DFT results

## LiMg2Pt (space group Fm-3m), +2% biaxial strain in the (111) plane, other dimensions held
PBE results
min. optical phonon freq. at Γ (imag. as negative): 131.9 cm-1

## ordered K$_{0.5}$Na$_{0.5}$Cl (space group P$\bar{3}$m1, no. 164), +1.5% biaxial strain in the (0001) plane
PBEsol results
calculated min. direct gap: 4.725 eV

## NaH (space group Fm-3m), -1% biaxial strain in the (001) plane
SCAN results
calculated band gap: 4.39 eV

## CaLaBi$_{2}$O$_{6}$ (space group Fm$\bar{3}$m, no. 225)
MACE-MPA-0 (machine-learned potential) results
speed of sound (longitudinal, polycrystalline): 4.659 km s⁻¹
transverse elastic wave velocity in the polycrystal: 2.239 km s⁻¹
θ$_{D}$^el: 292.0 K

## ordered Ge$_{0.25}$Si$_{0.75}$O$_{2}$ (space group C2, no. 5)
PBE results
mean atomic volume: 14.6 A^3/atom

## ZrSiGe$_{2}$ (space group P3m1, no. 156)
PET-OMat-S (machine-learned potential) results
E$_{form}$: -0.07 eV per atom

## Ru11Rh (space group Amm2), -2.4% biaxial strain in the (010) plane
r2SCAN results
maximum first-shell Rh–neighbour separation r$_{max}$: 2.750 Å
strain along the (010) plane normal: 1.749 %

## Li$_{2}$PbSb$_{2}$O$_{7}$ (space group I4/mmm, no. 139)
PBE results
theoretical density: 6.441 g/cc
⟨d$_{NN}$⟩: 2.064 Å
a: 4.006 Å
c: 18.52 Å
mean distance between the antimony site and the 6 closest atoms: 2.011 Å

## TiSi$_{2}$GeO$_{8}$ (space group P$\bar{1}$, no. 2), at 8 GPa
GLLB-SC results
remark: doubtful
effective mass of electrons: 2.18 mₑ

## SnO, sheet, on the lattice of PbO
GLLB-SC results
effective mass of electrons: 0.53 mₑ

## MgPbAs$_{2}$ (space group P3m1, no. 156)
r2SCAN results
E$_{form}$: -0.24 eV per atom

## GeSi$_{2}$N$_{4}$ (space group Cc, no. 9), -1% uniaxial strain along [001]
GFN1-xTB (tight binding) results
energy relative to the unstrained structure: 0.986 meV/atom
uniaxial stress (tension positive): -2.916 GPa

## wurtzite CdTe (space group P63mc)
HSE06@PBE results
calculated min. direct gap: 1.490 eV
measured: CdTe (P63mc): band gap = 1.47 eV (film, UV-Vis absorption)

## 2H-SnS2 (space group P-3m1)
PBE+D3(BJ) results
single-crystal elastic constant C33: 30.98 GPa
single-crystal elastic constant C44: 11.48 GPa
Poisson's ratio (Voigt–Reuss–Hill average): 0.235
measured: C33 = 39 GPa (2H (also labelled 1T), trigonal berndtite, single crystal, 295 K, rho*v_L^2 from time-domain Brillouin scattering velocity)

## PtSbS$_{3}$ (space group C2/m, no. 12)
vdW-DF2 results
DOS within ~0.2 eV of E$_{F}$: 0.330 states/eV per atom

## ScAlO$_{3}$ (space group R3c, no. 161), +1.5% biaxial strain in the (0001) plane
rigid-ion Morse (force field) results
mean atomic volume: 10.2 A^3/atom
measured: unstrained ScAlO3 (Pnma): volume = 9.30 Å³/atom (diffraction)

## CuGaSSe (space group Cc, no. 9)
PBE results
a: 7.835 Å
cell length b: 7.837 Å
c: 6.722 Å
theoretical density: 4.816 g/cc
⟨d$_{NN}$⟩: 2.352 Å
∠(a, c) of the conventional cell: 125.3 °

## ordered Na$_{0.5}$Li$_{0.5}$Mn$_{2}$S$_{4}$ (space group F$\bar{4}$3m, no. 216), -0.5% biaxial strain in the (110) plane
PBEsol results
largest single-site spin moment (m$_{max}$): 2.505 μB
energy relative to the unstrained structure: 0.240 meV/atom
⟨σ$_{∥}$⟩ (tension positive): -0.416 GPa

## A15 Mo$_{3}$Pt (space group Pm$\bar{3}$n, no. 223)
r2SCAN results
DOS within ~0.2 eV of E$_{F}$: 1.035 states/eV per atom

## CaCd2ZnO4 (space group Cm)
mBJ results
effective mass of electrons: 0.38 mₑ

## cubic HfO$_{2}$
LDA results
bulk modulus K: 290 GPa
measured: HfO2 (PbCl2 type, Pnma): bulk modulus = 340 GPa

## AgAuBr$_{2}$ (space group P3m1, no. 156), at 2 GPa
revPBE+D3(BJ) results
calculated band gap: 0.00 eV

## InAl$_{2}$BN$_{4}$ (space group Pm, no. 6)
rSCAN results
effective mass of electrons: 0.28 mₑ

## HgClI (space group P$\bar{4}$m2, no. 115)
PBE+D3(BJ) results
E$_{form}$: -0.59 eV per atom

## LiAuB2C2 (space group P-3m1)
PET-OMat-S (machine-learned potential) results
G$_{VRH}$: 43.20 GPa
Young's modulus (Voigt–Reuss–Hill average): 111.9 GPa
single-crystal elastic constant C11: 421.8 GPa
single-crystal elastic constant C12: 186.5 GPa
single-crystal elastic constant C13: 8.70 GPa
single-crystal elastic constant C33: 41.92 GPa

## CaCdPb (space group P$\bar{6}$2m, no. 189), +2% uniaxial strain along [1-100], other dimensions held
PBEsol results
⟨d$_{NN}$⟩: 3.077 Å
minimum first-shell distance around Ca: 3.291 Å
maximum first-shell Ca–neighbour separation r$_{max}$: 4.030 Å

## HfNb$_{4}$C$_{5}$ (space group R$\bar{3}$m, no. 166), +1.2% biaxial strain in the (0001) plane
vdW-DF-C09 results
calculated band gap: 0.00 eV

## Ba2HfZrO6 (space group Fm-3m), +1% biaxial strain in the (001) plane
LDA results
directionally averaged hole effective mass (harmonic mean): 1.176 mₑ
energy relative to the unstrained structure: 3.532 meV/atom
⟨σ$_{∥}$⟩ (tension positive): 3.888 GPa

## BiNbP2I2 (space group No. 10), lattice fixed to that of InNbP2I2
LDA results
DOS within ~0.2 eV of E$_{F}$: 0.473 states/eV per atom

## ordered W$_{0.5}$Mo$_{0.5}$S$_{1.5}$Se$_{0.5}$ (space group P3m1, no. 156)
PBEsol results
calculated band gap: 0.83 eV

## GeHfO4 (space group Cmmm)
MACE-MPA-0+D3(BJ) (machine-learned potential) results
min. optical phonon freq. at Γ (imag. as negative): 121.2 cm-1

## ordered MoS$_{1.5}$Se$_{0.25}$Te$_{0.25}$ (space group Pm, no. 6), at 2 GPa
PBE+D3(BJ) results
maximum first-shell Mo–neighbour separation r$_{max}$: 2.691 Å
ΔV/V$_{0}$: -3.330 %